Computed values

At the DFT (PBE) level, zinc(II) oxide (ZnO) (-0.8% (0001) biaxial strain) shows a V/N of 12.2 Å3/atom. Experimentally, unstrained ZnO (P63mc) has a volume of 11.90 Å³/atom (293 K, diffraction).